First-principles data

At the GFN1-xTB (tight binding) level, indium(III) nitride shows a shear modulus (Hill average) of 28.53 GPa, a Young's modulus (Hill average) of 76.16 GPa, an elastic constant C11 of 118.7 GPa, an elastic constant C12 of 57.04 GPa, an elastic constant C13 of 52.34 GPa and an elastic constant C33 of 131.1 GPa. As measured, it has a C12 of 104 GPa (wurtzite, 300 K). As measured, InN (P63mc) has a C11 of 225 GPa (film, grazing-incidence inelastic x-ray scattering), a C13 of 108 GPa (film, grazing-incidence inelastic x-ray scattering) and a C33 of 265 GPa (film, grazing-incidence inelastic x-ray scattering).

According to PET-OMat-S (machine-learned potential), ZnSe (Fm-3m) has a bulk modulus of 78 GPa. Measurements on ZnSe (zincblende, F-43m) find a bulk modulus of 62 GPa (ultrasonic).

At the DFT (PBE) level, W2N (I41/amd) shows a density of states within about 0.2 eV of the Fermi level of 0.563 states/eV per atom.

According to DFT (PBE), Au2Sb (P4/nmm, No. 129) has a density of states within about 0.2 eV of the Fermi level of 0.443 states/eV per atom.

At the WC level, Mg2SrAs2 (P-3m1, No. 164) shows a calculated smallest direct gap of 1.516 eV.

At the PET-OMat-S (machine-learned potential) level, Al5Rh4Pt (P4/m, No. 83) shows a formation energy of -1.05 eV/atom.

At the MACE-MPA-0 (machine-learned potential) level, VTa2N3 (P-62m, No. 189) (remark: without LO-TO splitting) shows a highest zone-center phonon of 601 cm-1.

At the r2SCAN meta-GGA level, Ca4HfN4 (P-1) (-1% biaxial strain in the (100) plane) shows a hole mass (harmonic mean over directions) of 1.992 m_e, an energy relative to the unstrained cell of 1.925 meV/atom and a mean in-plane stress, positive in tension of -1.678 GPa.

According to DFT (PBE), SnCdAg2 (P3m1, No. 156) ((10-10) biaxial strain, ε = +3%) has a volume of 21.8 Å³/atom.

According to PET-OMAD-S (machine-learned potential), VNbN2 (P3m1, No. 156) ((0001) biaxial strain, ε = +1%) has a volume of 9.7 Å³/atom.

According to PW91, Ga3In2As5 (R3m, No. 160) ((0001) biaxial strain, ε = +3%) (remark: doubtful: the gap is so narrow that the bands may be crossed or inverted) has a calculated band gap of 0.06 eV. In experiments on Ga0.6In0.4As (alloy, F-43m), the band gap is 0.9 eV (polycrystal, direct, n-type, extrapolated to 0 K, optical absorption).

According to DFT (PBE), Sn2NiPdAg4 (P-4m2, No. 115) (+3% [001]/[110] shear strain) has an energy relative to the unstrained cell of 2.288 meV/atom and a shear stress of 1.347 GPa.

At the r2SCAN meta-GGA level, ZnCu2Ga (P4/mmm, No. 123) (using the NiCu2Zn cell parameters) shows a density of states within about 0.2 eV of the Fermi level of 0.231 states/eV per atom and a mean Fermi velocity of 12.00 10⁵ m/s.

At the DFT (PBE) level, Sc3AlN4 (R-3m) (+2% uniaxial strain along [11-20], other dimensions held) shows a calculated smallest direct gap of 1.492 eV.

At the DFT (PBE) level, niobium phosphide (I41md, No. 109) shows a lattice constant a of 3.342 Å, a lattice constant c of 11.45 Å, a density of 6.438 g/cm³, a mean distance to the nearest neighbour of 2.542 Å, a shortest distance from P to its first shell of neighbours of 2.542 Å and a longest distance from P to its first shell of neighbours of 2.545 Å. When NbP (I41md) is measured, a = 3.34, c = 11.408 Å (β) and the density is 6.5 g/cm³ (tetragonal, 298 K).

At the PET-OMAD-S (machine-learned potential) level, GaCuAg (R3m, No. 160) shows a formation energy of 0.00 eV/atom.

According to PET-OMat-S (machine-learned potential), akimotoite (magnesium metasilicate) (under biaxial strain of +3% in the (0001) plane, other dimensions fixed) has an energy relative to the unstrained cell of 26.59 meV/atom and a mean in-plane stress, positive in tension of 14.69 GPa.

According to DFT (PBE), NbBiSr2O6 (Amm2, No. 38) has a lowest optical phonon at the zone centre (negative if imaginary) of 57.72 cm⁻¹.

At the DFT (PBE) level, Zn2GeSiN4 (Pc, No. 7) ((100) biaxial strain, ε = +0.5%) shows an electron effective mass of 0.24 m_e.

According to PET-OMAD-S (machine-learned potential), MoZrN2 (R-3m, No. 166) has a lowest optical phonon at the zone centre (negative if imaginary) of 161.6 cm⁻¹.

At the MEAM (force field) level, PdNi (P-3m1, No. 164) (uniaxial strain ∥ [1-100]: -1.5%) shows a volume of 13.1 Å³/atom.

According to DFT (PBEsol), GaYN2 (Pmc21, No. 26) has a lowest optical phonon at the zone centre (negative if imaginary) of 81.67 cm⁻¹.

At the MEAM (force field) level, Ni3Co3Fe2 (P-4m2, No. 115) ((001) biaxial strain, ε = +1%) shows a volume of 11.4 Å³/atom.

According to DFT-LDA, Al3P2As (P3m1, No. 156) has a formation energy of -0.56 eV/atom.

At the PET-OMat-S (machine-learned potential) level, thallous iodide (Fm-3m, No. 225) ((001) biaxial strain, ε = -0.5%) shows a volume of 44.7 Å³/atom. Experiment gives unstrained TlI (Pm-3m) a volume of 36.99 Å³/atom (diffraction).

According to r2SCAN meta-GGA, La2CH2 (I-4m2, No. 119) (under an applied pressure of 4 GPa) has a lattice constant a of 4.050 Å, a lattice constant c of 14.25 Å, a density of 4.148 g/cm³, a mean distance to the nearest neighbour of 2.337 Å, a shortest distance from H to its first shell of neighbours of 2.307 Å and a longest distance from H to its first shell of neighbours of 2.382 Å.

At the DFT (PBEsol) level, hcp Ni (P63/mmc) shows a density of states within about 0.2 eV of the Fermi level of 1.953 states/eV per atom, a mean Fermi velocity of 2.033 10⁵ m/s, a spin polarisation near the Fermi level of -83.24 % and a largest spin moment on one atom of 0.655 μB. Measurements on Ni (Fm-3m) find an ordered moment of 0.6 μB (for Ni, reduced to saturation at 0 K).

At the DFT (PBE) level, HfO2 (P42/nmc) (at 2 GPa) shows a change in volume of -1.117 %.

According to rev-vdW-DF2, α-tin has a bulk modulus of 33 GPa. When Sn (Fd-3m) is measured, the bulk modulus is 42.6 GPa (α (diamond cubic)).

At the DFT (PBE) level, manganese silicon nitride (Pna21, No. 33) (+1.5% [100]/[001] shear strain) shows a largest spin moment on one atom of 3.630 μB, an energy relative to the unstrained cell of 0.528 meV/atom and a shear stress of 1.077 GPa.

At the MACE-MPA-0 (machine-learned potential) level, PdRuGe (P4/nmm, No. 129) shows an elastic constant C11 of 158.8 GPa, an elastic constant C12 of 106.8 GPa, an elastic constant C13 of 109.2 GPa, an elastic constant C33 of 235.7 GPa and an elastic constant C44 of -20.03 GPa.

According to DFT (PBE), CuAl2-type chromium diantimonide (ferromagnetic (001) planes stacked antiferromagnetically) has a volume of 21.6 Å³/atom. Experiment gives CrSb2 (Pnnm) a volume of 22.59 Å³/atom (diffraction).